Simulation summary

DFT-HSE06 run on NbIr3 (space group Pm-3m), +3% uniaxial deformation along [111], cell otherwise fixed finished: lowest optical phonon at the zone centre (negative if imaginary) = 112.5 cm⁻¹
DFT-HSE06 run on rhombohedral LaGaO3 (space group R-3c) finished: theoretical smallest direct gap = 5.574 eV; vs observed: LaGaO3 (Pnma): band gap = 4.4 eV
r2SCAN+rVV10+SOC run on IrRhZnGa (space group F-43m) finished: formation energy = -0.5 eV per atom
DFT-r2SCAN run on Cs4Cu3AgPo4 (space group I-42m) finished: highest zone-centre vibration of the computed cell = 101.7 cm⁻¹
DFT-PBEsol run on Hf2N2O (space group I4/mmm) finished: lowest optical phonon at the zone centre (negative if imaginary) = 168.5 cm⁻¹, mean electronic relative permittivity = 5.488, lattice thermal conductivity across the c axis at 300 K = 29.49 W/(m K), long-wavelength refractive index (mean over directions) = 2.343
DFT (LDA) run on SiTe2 (space group P21/c) finished: theoretical band gap = 0.6 eV
DFT-HSE06 run on B2NP (space group I-42d), -2.4% biaxial strain in the (001) plane finished: theoretical smallest direct gap = 3.721 eV
r2SCAN+rVV10 run on Mg2HgSeTe2 (space group Cm) (remark: doubtful) finished: hole mass (harmonic mean over directions) = 0.612 m_e
DFT-PBEsol run on YCuOS (space group P4/nmm) finished: static dielectric constant = 21
vdW-DF2 run on HfTi3Zn4 (space group I4/mmm) (remark: doubtful: it includes the strain energy of another functional's geometry) finished: energy of mixing from TiZn and HfZn in the P4/mmm structure = 20.53 meV/atom
DFT-HSE06 run on Na2NiZnO4 (space group P2/m) finished: lowest optical phonon at the zone centre (negative if imaginary) = 127.2 cm⁻¹
PBEsol+DMFT run on Ru5Al2 (space group R-3m) finished: largest lasting moment of a d shell in the paramagnet = 0.941 μB, largest instantaneous moment of a d shell = 1.784 μB
SevenNet-l3i5 (machine-learned potential) run on B2CSe (space group I-42d) (remark: without LO-TO splitting) finished: highest zone-center phonon = 870 cm⁻¹
HISS+SOC run on Cs2AgAuTiS4 (space group C222), at p = 0.5 GPa finished: volume = 27 Å³ per atom
MS0 run on Nb4Ru (space group R-3m) finished: volume = 17 Å³ per atom
DFT-r2SCAN run on Ti3NbIr2 (space group Cmmm) finished: density = 11.19 g/cm³, mean distance to the nearest neighbour = 2.688 Å, lattice constant a = 4.464 Å, lattice constant b = 13.47 Å, lattice constant c = 3.066 Å, mean distance from the Nb site to its 8 nearest neighbours = 2.723 Å
r2SCAN+rVV10 run on ZnGeSe2 (space group P3m1) finished: lattice constant a = 3.958 Å, lattice constant c = 6.828 Å, density = 5.306 g/cm³, mean distance to the nearest neighbour = 2.499 Å
WC run on BaIn2 (space group Imma) finished: density of states within about 0.2 eV of the Fermi level = 0.224 states/eV per atom
DFT-PBEsol run on zincblende ZnSe (space group F-43m), +2.25% uniaxial deformation along [110], cell otherwise fixed finished: energy relative to the unstrained cell = 3.783 meV/atom, uniaxial stress, positive in tension = 2.370 GPa
DFT-HSE06 run on K2LiSb (space group F-43m) finished: volume = 31 Å³ per atom
r2SCANh run on YPdP (space group F-43m) finished: theoretical band gap = 1.1 eV
DFT-r2SCAN run on Ir2NiGa (space group P4/mmm) finished: formation energy = -0.2 eV per atom
DFT-PBEsol run on Cs3TlF4 (space group R3m), biaxially strained by +2% in the (0001) plane (remark: without LO-TO splitting) finished: highest zone-center phonon = 208 cm⁻¹
DFT-HSE06 run on LiNi2P2 (space group I4/mmm), (001) biaxial strain, ε_∥ = +4.5%, ε_⊥ = 0 (remark: without LO-TO splitting) finished: highest zone-center phonon = 415 cm⁻¹